DFT results

## orthorhombic ordered Si$_{0.25}$Ge$_{0.75}$O$_2$ (space group Immm, #71)
DFT (PBEsol) results
ρ: 5.736 g/cm3
average nearest-neighbor distance: 1.831 Å
cell parameter a: 5.674 Å
lattice constant b: 6.167 Å
unit cell dimension c: 6.188 Å
mean nearest-neighbour (NN) distance of germanium for a coordination number of 6: 1.888 Å

## cubic Mg$_2$SiO$_4$ (dimagnesium silicate) (space group Fd$\bar{3}$m, #227), under uniaxial strain of +0.8% in the [001] direction
WC results
theoretical VBM–CBM gap: 4.79 eV
experimental value: unstrained Mg2SiO4 (forsterite, olivine, Pnma): band gap 8.8 eV (approximate)

## B3 aluminum monophosphide, under uniaxial strain of +2% in the [111] direction
LAK results
elastic strain energy: 4.359 meV per atom
σ$_{uniaxial}$ (tensile > 0): 3.371 GPa

## trigonal NiAl$_2$ intermetallic (space group P$\bar{3}$m1, #164)
DFT (PBE) results
D(E) averaged from about 0.2 eV below to about 0.2 eV above E$_F$: 0.429 states/eV per atom

## tetragonal BAl$_2$P$_2$As (space group I$\bar{4}$m2, #119)
DFT (PBE) results
electron effective mass m*: 0.34 m_0

## tetragonal tin silicide SnSi$_5$ (space group I$\bar{4}$m2, #119)
DFT (PBEsol) results
cell volume per atom: 22.1 Å3/atom

## tetragonal GeSi$_5$ (space group I$\bar{4}$m2, #119)
DFT (PBEsol) results
cell parameter a: 3.868 Å
unit cell dimension c: 16.40 Å
ρ: 2.883 g/cm3
average nearest-neighbor distance: 2.362 Å

## otavite (cadmium(II) carbonate)
PET-OMAD-S (machine-learned potential) results
K$_0$: 100 GPa
experimental value: bulk modulus 97 GPa (calcite structure, powder, 300 K, high-pressure energy-dispersive XRD)